AgNiIn2 (P3m1), at 8 GPa by DFT-PBEsol → volume 17.1 Å³/atom
Pt8Al (I4/mmm), -3% uniaxial strain along [001] by DFT (LDA) → volume 14.6 Å³/atom
W2MoCo2Ni7 (C2/m) by DFT-PBEsol → volume 11.4 Å³/atom
Mo2RuCo (P4/mmm) by DFT-PBEsol → volume 13.4 Å³/atom
Mg6SnSiNF (F-43m) by DFT-PBEsol → volume 16.4 Å³/atom
VAu2 (Immm) by DFT-PBEsol (remark: not the ground state) → volume 15.9 Å³/atom [expt.: VAu2 (Cmcm): volume = 15.93 Å³/atom (diffraction)]
gold(III) chloride (P2_1/c), +2% biaxial strain in the (001) plane by r²SCAN+D3(BJ) → volume 26.4 Å³/atom [expt.: unstrained AuCl3 (P21/c): volume = 26.81 Å³/atom (diffraction)]
Mg3Ag2P2Se (P4/mmm) by DFT-PBEsol → volume 18.2 Å³/atom
Mn2Co2Ni5 (C2/m) by MACE-MPA-0 (machine-learned potential) → volume 11.4 Å³/atom
AgPbSeF (P4/nmm) by DFT-PBEsol → volume 19.6 Å³/atom
zinc-blende MgSe (F-43m), -3% biaxial strain in the (001) plane by DFT-PBEsol → volume 25.6 Å³/atom
Ta4Co3Ir3Al6 (Fmm2), Fmm2 order with 75% unlike pairs by PET-OMat-S (machine-learned potential) → volume 14.7 Å³/atom
SrAg2SeTe (P3m1), -3% biaxial strain in the (10-10) plane by PET-OMAD-S (machine-learned potential) → volume 25.1 Å³/atom
H4MnO2Cl2 (C2/m), +1.5% uniaxial strain along [001] by DFT-PBEsol (remark: not the ground state) → volume 12.7 Å³/atom [expt.: unstrained H4MnO2Cl2 (C2/m): volume = 13.22 Å³/atom (diffraction)]
ScNbZr2Ti4As4 (Amm2) by DFT-r2SCAN → volume 17.3 Å³/atom
Ti5Ge3Se (P63/mcm) by DFT-r2SCAN → volume 16.0 Å³/atom
germanium diselenide (P3_121) by WC → volume 26.7 Å³/atom
C7H5Br2NO2 (P-1) by HSE06+D3(BJ) → volume 12.3 Å³/atom [expt.: volume = 12.35 Å³/atom (293 K, diffraction)]
TiSTe (P3m1), +2.4% biaxial strain in the (0001) plane by r²SCAN+D3(BJ) → volume 24.1 Å³/atom
Cd4Hf3SnO12 (P-1), +3% uniaxial strain along [001] by PET-OMat-S (machine-learned potential) → volume 12.9 Å³/atom
ordered Sc4CNSe1.5S0.5 (C2/m) by DFT-PBEsol → volume 15.2 Å³/atom
Ga3Al5PAs7 (R3m), at 3 GPa by DFT-r2SCAN → volume 21.7 Å³/atom
Mg2PdH4 (I4/mmm) by DFT-r2SCAN → volume 9.0 Å³/atom
ordered Hg0.6Zn0.4Se (Cm) by DFT-HSE06 → volume 26.8 Å³/atom